First-principles data

compound	space group	case	theory	remark	result	experimental value
Mg2PdAg	Cmmm	Hg substituting for Ag, under +1.2% of biaxial strain in the (110) plane, 1 in 8	AM05	-	density of states within about 0.4 eV of the Fermi level 0.348 states/eV per atom	-
Hf3VN4	Cmmm	-	DFT (PBE)	-	density of states within about 0.4 eV of the Fermi level 0.355 states/eV per atom; spin polarisation near the Fermi level 1.89 %; largest spin moment on one atom 1.251 μB	-
Hf4ZrS10	C2/m	sheet, 1 layer	PBE+D3(BJ)	-	theoretical smallest direct gap 1.180 eV	-
Ga3PAsSb	P3m1	(11-20)-oriented surface, slab thickness = 8.1 Å	r2SCAN meta-GGA	-	electron affinity 3.99 eV	-
zinc telluride	-	(110)-oriented surface, slab thickness = 19.3 Å	GLLB-SC	-	theoretical smallest direct gap 2.523 eV	bulk ZnTe (F-43m): band gap 2.39 eV (2 K)
AlYO3	P3m1	(11-20)-oriented surface, slab thickness = 9.9 Å	DFT (PBEsol)	-	mean distance to the nearest neighbour 1.856 Å; distance between the film's outermost nuclei 10.16 Å; shortest distance between two atoms 1.714 Å	-
löllingite (iron diarsenide)	-	neutral interstitial Li, 24 atoms/cell	DFT (PBE)	-	net spin moment of the cell 0.993 μB; largest spin moment on one atom 0.686 μB	-
In3GaN4	P3m1	-	r2SCAN meta-GGA	-	theoretical gap between filled and empty levels 0.167 eV	-
GaAl4As5	Imm2	-	MACE-MPA-0 (machine-learned potential)	-	energy of formation -0.46 eV/atom	-
LiLa2RuO6	P21/c	(010) surface, 11.6 Å film	PET-OMat-S (machine-learned potential)	not the ground state	surface energy 1.05 J/m2	-
InAlCTe	R3m	(11-20) surface, 7.1 Å film	PBE+D4	-	electron affinity 4.12 eV	-
Pt3NiAl4	R3	neutral Al vacancy (next to 6 Al, 2 Ni and 5 Pt), biaxial ε∥ = -0.5% in (0001) ({111} in cubic indices), 32 atoms/cell	DFT (PBEsol)	-	mean outward shift of the defect site's first shell of neighbours -0.024 Å; largest shift of a host atom 0.063 Å	-
TiNbCo6	P4/mmm	-	DFT (PBE)	-	volume 11.9 Å³/atom	-
Sb8SeS11	Pm	-	DFT-LDA	doubtful: it includes the strain energy of another functional's geometry	energy of formation -0.33 eV/atom	-
WMoO6	Pmn21	isolated sheet, layer number N = 1	rVV10	doubtful	electron affinity 7.01 eV	-
Ta2NbW5C2N6	I4mm	-	DFT-LDA	-	volume 10.2 Å³/atom	-
Y4Sb2S3	P-6m2	-	r2SCAN meta-GGA	doubtful: differences from other cells or methods may come from unequal k-meshes, smearings or other settings	elastic constant C44 37.37 GPa; Poisson's ratio (Hill average) 0.276; longitudinal speed of sound in a polycrystal 4.868 km/s; transverse speed of sound in a polycrystal 2.710 km/s; elastic Debye temperature 297.2 K	-
AlGaAs2	P3m1	(11-20) surface, 8.0 Å film	PBE+D3(BJ)	-	electron affinity 3.77 eV	-
ZrSiC2	R3m	(11-20)-oriented surface, slab thickness = 9.9 Å	DFT (PBEsol)	-	ionization energy 3.66 eV	-
Ge2Si	C2/m	(100) surface, 11.9 Å film, hydrogen-capped	DFT (PBE)	-	electron affinity 3.37 eV	-
3R-MoSe2	R3m	sheet, 1 layer	TPSS	-	mean electron mass 0.56 m_e	-
Nb4As3P	C2	-	DFT (PBE)	-	lattice constant a 10.90 Å; lattice constant b 11.68 Å; lattice constant c 9.734 Å	-
B19 TiAu	Pmma	(110) surface, 6.1 Å film	DFT (PBEsol)	-	net moment 0.30 μB/atom	-
B4N2AsP	R3m	(11-20)-oriented surface, slab thickness = 7.4 Å	BLYP	-	ionization energy 4.27 eV	-